Simulation summary

At the r2SCAN level, Zr2TiVN4 [R-3m] shows an elastic shear modulus of 167 GPa and a tensile modulus of 409 GPa.
According to r2SCAN, a LiCuGa2O4(012) slab [Pc] has a surface energy γ of 1.19 J/m².
According to r2SCAN (on a learned potential's structures, which DFT didn't relax again where its forces were small, with any size correction from that potential's own relaxations), Mg9In2O12 [C2/m] (ion: Cu, by: interstitial, directions: 1) has an interstitial Cu migration barrier along the lowest-energy path of 2.86 eV.
Experiment gives SrAg4Sb2 (R-3m) a volume of 23.19 Å³/atom (295 K, diffraction). At the PBEsol level, SrAg4Sb2 [R-3m] shows an atomic volume of 22.4 Å³ per atom.
At the r2SCAN level, Sr2Ca2Ni13 [R-3m] shows a density ρ of 6.26 g/cm^3, an energy above the convex hull of competing phases of 64 meV per atom, a cohesive energy of 4.02 eV atom⁻¹ and an electronic density of states at the Fermi level N(EF) of 0.76 per eV per atom.
At the r2SCAN+rVV10 level, Sr3Mn2O8 [R-3m] shows an elastic shear modulus of 44 GPa and a tensile modulus of 114 GPa.
According to HSE06, PbTiSiO5 [C2/c] has a calculated energy gap of 3.25 eV.
At the r2SCAN level, VMnCo2 [Fm-3m] shows a K0 of 189 GPa.
At the r2SCAN level, Zr3Co4Si4 [Immm] shows a density ρ of 6.50 g/cm^3, an energy above the convex hull of competing phases of 85 meV per atom, a cohesive energy of 5.67 eV atom⁻¹ and an electronic density of states at the Fermi level N(EF) of 0.51 per eV per atom.
According to HSE06, Ba4LaAsS4 [I4/m] has a calculated energy gap of 1.51 eV.
At the r2SCAN level, He(i) in titanium trialuminide (TiAl3) [I4/mmm] (remark: in a cell of 32 atoms) shows a single-atom helium binding energy in the host of -3.53 eV and a lattice volume expansion due to a single helium interstitial of 7.1 Å3.
According to HSE06, NaBaHfTaO6 [F-43m] has an atomic volume of 13.5 Å³ per atom.